Simulation summary

## hexagonal VMo2N3 (space group No. 187), +1.6% biaxial strain in the (11-20) plane
PET-OMat-S (machine-learned potential) results
energy relative to the unstrained cell: 11.46 meV/atom
mean in-plane stress, positive in tension: 11.50 GPa

## rhombohedral AgBiSeTe (space group No. 160), +2.4% biaxial strain in the (11-20) plane, other dimensions held
revPBE+D3(BJ) results
hole mass (harmonic mean over directions): 0.284 m_e
energy relative to the unstrained cell: 6.843 meV/atom
mean in-plane stress, positive in tension: 1.417 GPa

## tetragonal Cu5FBr4 (space group No. 139)
DFT-r2SCAN results
lattice constant a: 8.725 Å
density: 5.774 g/cm³
mean distance to the nearest neighbour: 2.381 Å

## BiSbSe3 (space group R3m), at 4 GPa
DFT-PBEsol results
volume: 24.2 Å³/atom

## calcite-type GaBO3
DFT-PBE results
volume: 8.9 Å³/atom
expt.: volume 8.53 Å³/atom (100 K, diffraction)

## trigonal NbCrCN (space group No. 156), +2% biaxial strain in the (11-20) plane
DFT-r2SCAN results
volume: 9.9 Å³/atom

## ZrTiS3Se (space group P3m1), +3.6% shear strain between [1-100] and [0001]
r2SCAN+D3(BJ) results
energy relative to the unstrained cell: 1.154 meV/atom
shear stress: 0.484 GPa

## trigonal HfSSe (space group No. 164)
PBE+D3(BJ) results
density: 6.986 g/cm³
mean distance to the nearest neighbour: 2.606 Å
lattice constant a: 3.661 Å
lattice constant c: 11.86 Å
mean distance from the Hf site to its 6 nearest neighbours: 2.606 Å
expt.: a = 3.694 Å (CdI2 type)

## tetragonal NaAlTe2 (space group No. 140), +3% uniaxial strain along [100]
HSEsol results
calculated smallest direct gap: 1.988 eV

## orthorhombic TiHf2NbO8 (space group No. 47), -1.2% biaxial strain in the (100) plane
DFT-PBEsol results
remark: doubtful
density of states within about 0.4 eV of the Fermi level: 0.295 states/eV per atom
spin polarisation near the Fermi level: 27.35 %

## tetragonal Hf2Au (space group No. 139)
DFT-r2SCAN results
density of states within about 0.2 eV of the Fermi level: 0.307 states/eV per atom
mean Fermi velocity: 5.520 10⁵ m/s

## monoclinic GeCPb6 (space group No. 8)
LAK results
remark: doubtful: it includes the strain energy of another functional's geometry
energy of formation: 0.42 eV/atom

## tetragonal Hf4CN2 (space group No. 119), -2.4% biaxial strain in the (100) plane, other dimensions held
DFT-PBEsol results
mean distance to the nearest neighbour: 2.178 Å
shortest distance from N to its first shell of neighbours: 2.140 Å
longest distance from N to its first shell of neighbours: 2.258 Å

## tetragonal Sr2RuGeO6 (space group No. 87), on the lattice of Sr2RuSnO6
DFT-PBE results
net moment: 0.20 μB/atom

## trigonal In3PAs2 (space group No. 156)
PET-OMAD-S (machine-learned potential) results
shear modulus (Hill average): 26.40 GPa
Young's modulus (Hill average): 68.45 GPa
elastic constant C11: 98.26 GPa
elastic constant C12: 38.74 GPa
elastic constant C13: 31.52 GPa
elastic constant C33: 104.6 GPa

## Ta3Mo5 (space group Pmmm)
EAM (force field) results
volume: 16.4 Å³/atom